DFT results

According to PET-MAD-S 1.6+D3(BJ) (machine-learned potential), RbAu$_3$Te$_2$ (P-3m1, #164) has a lowest optical phonon at the zone centre (negative if imaginary) of 32.43 cm⁻¹.

At the PET-MAD-S 1.6 (machine-learned potential) level, Ca$_3$SnF$_2$ (Cmcm, #63) (+1.6% biaxial strain in the (001) plane, other dimensions held) shows an energy relative to the unstrained cell of 3.482 meV/atom and a mean in-plane stress, positive in tension of 1.447 GPa.

According to MS-PBEl, SrCuPF (P4/nmm, #129) (on the lattice of SrCuAsF) has a theoretical band gap of 0.00 eV.

At the PET-MAD-S 1.6 (machine-learned potential) level, Sc$_2$SnSe$_4$ (Fd-3m, #227) shows a formation energy of -1.46 eV per atom.

At the DFT-r2SCAN level, Mg$_2$ZnO$_3$ (Cc, #9) (+1.2% biaxial strain in the (001) plane) shows a longest distance from Zn to its first shell of neighbours of 1.996 Å and a strain normal to the (001) plane of -0.795 %.

According to DFT-HSE06, VTl2F4 (I4/mmm) (+0.8% biaxial strain in the (001) plane) (remark: doubtful) has a theoretical band gap of 1.30 eV.

According to PET-MAD-S 1.6 (machine-learned potential), Ra2ZnF6 (P-3m1) has a volume of 16.1 Å³ per atom.

At the rVV10 level, CoGe$_2$I$_6$ (C2/m, #12) shows a bulk modulus of 20 GPa.

According to DFT-r2SCAN, TaW5 (P-3m1) has a volume of 16.2 Å³ per atom.

At the DFT-r2SCAN level, CaSc2Ni3 (P4/mmm) shows a lattice constant a of 3.208 Å, a lattice constant c of 9.851 Å, a density of 5.012 g/cm³ and a mean distance to the nearest neighbour of 2.718 Å.

When Ca2H3Br (P-3m1) is measured, a = 3.914, c = 6.97 Å (cell quoted from ICSD entry 420928). At the DFT-r2SCAN level, Ca$_2$H$_3$Br (P-3m1, #164) shows a lattice constant a of 3.893 Å, a lattice constant c of 6.855 Å, a density of 3.009 g/cm³, a mean distance to the nearest neighbour of 2.439 Å and a mean distance from Br to its 14 nearest neighbours of 3.237 Å.

According to SevenNet-l3i5 (machine-learned potential), V2Pd5Rh (I4/mmm) has a bulk modulus of 196 GPa.

According to HISS, Ba$_2$OsBiO$_6$ (R-3, #148) (at 3 GPa) (remark: not the ground state) has a net magnetic moment of 0.30 μB per atom.

According to DFT-PBEsol, CsSrSb$_2$As$_2$ (Pm, #6) has an elastic Debye temperature of 150.3 K.

At the MEAM (force field) level, hcp Ir (P63/mmc) (+1.2% biaxial strain in the (11-20) plane) shows an energy relative to the unstrained cell of 9.474 meV/atom and a mean in-plane stress, positive in tension of 8.772 GPa.

According to DFT-r2SCAN, Pt$_2$CuIn (Pmmm, #47) has a volume of 15.4 Å³ per atom.

At the optB88-vdW level, RhSn$_2$ (I4/mcm, #140) (remark: doubtful: it includes the strain energy of another functional's geometry) shows a formation energy of -0.34 eV per atom.

According to PET-OMAD-S (machine-learned potential), 8H-SiC (P63mc) (+3% uniaxial strain along [1-100]) has an energy relative to the unstrained cell of 12.37 meV/atom and a uniaxial stress, positive in tension of 12.69 GPa.

According to GFN1-xTB (tight binding), B$_4$P$_2$AsSb (P-4m2, #115) has an elastic constant C44 of 130.8 GPa, a Poisson's ratio (Hill average) of 0.192, a Vickers hardness (empirical estimate) of 17.27 GPa, a longitudinal speed of sound in a polycrystal of 7.990 km/s, a transverse speed of sound in a polycrystal of 4.932 km/s and an elastic Debye temperature of 683.2 K.

At the DFT-r2SCAN level, Mg2Y3Hf (P4/mmm) shows a formation energy of -0.01 eV per atom.

According to BEEF-vdW, Pb$_2$SnSSe$_2$ (P-3m1, #164) has a volume of 29.2 Å³ per atom.

At the DFT-PBEsol level, Y$_2$ScCu$_3$O$_6$ (C2/m, #12) shows a lowest optical phonon at the zone centre (negative if imaginary) of 33.02 cm⁻¹, a mean electronic relative permittivity of 5.396 and a long-wavelength refractive index (mean over directions) of 2.323.

According to BEEF-vdW, BeMgGe2As4 (I-42m) has a volume of 23.1 Å³ per atom.

At the DFT-PBEsol level, SrSiF6 (Fm-3m) shows a Poisson's ratio (Hill average) of 0.331.